We ran HSE06 on hexagonal NaCuTe (P6_3/mmc) and found that its theoretical direct band gap is 1.69 eV. When HfZrTe2O8 (P21) is calculated with HSE06, the theoretical direct band gap is 4.95 eV. When trirutile-type Bi2MgO6 is calculated with r2SCANh, the theoretical direct band gap is 0.97 eV and the mass density is 7.93 g/cm³. Experimentally, it has a band gap of 1.8 eV (powder, optical band gap). When trigonal PbGe2O6 (P-31m) is calculated with HSE06, the theoretical direct band gap is 1.85 eV. We ran HSE06 on Ruddlesden–Popper K2SrTa2O7 and found that its theoretical direct band gap is 4.09 eV. When tetragonal Th2N2Te (I4/mmm) is calculated with HSE06, the theoretical direct band gap is 2.34 eV. When scheelite-type CsTcO4 is calculated with HSE06, the theoretical direct band gap is 5.10 eV. When monoclinic In2AlTeI3 (P2_1) is calculated with HSE06, the theoretical direct band gap is 1.82 eV. We ran r2SCAN+rVV10 on tetragonal SrPbSnF6 (P4/nmm) and found that its theoretical direct band gap is 3.63 eV. When monoclinic TlAg2AuTe2 (C2/m) is calculated with r2SCAN+rVV10, the theoretical direct band gap is 0.35 eV. When tetragonal CdAu2I4 (I4_1/a) is calculated with HSE06, the theoretical direct band gap is 2.75 eV. When rhombohedral TlAlO2 (R32) is calculated with HSE06, the theoretical direct band gap is 3.80 eV, the mass density is 7.29 g/cm³ and the formation energy ΔEcp relative to the most competing phases is -4 meV/atom. We ran HSE06+D3 on tetragonal CuBe2GaTe4 (I-4) and found that its theoretical direct band gap is 1.90 eV, its mass density is 5.83 g/cm³ and its formation energy ΔEcp relative to the most competing phases is 11 meV/atom. When orthorhombic Ra3CoScO6 (Cmcm) is calculated with r2SCAN, the theoretical direct band gap is 1.00 eV. When tetragonal Sr2TeF2 (I4/mmm) is calculated with HSE06, the theoretical direct band gap is 3.49 eV. We ran HSE06 on SrPo (Fm-3m) and found that its theoretical direct band gap is 2.40 eV.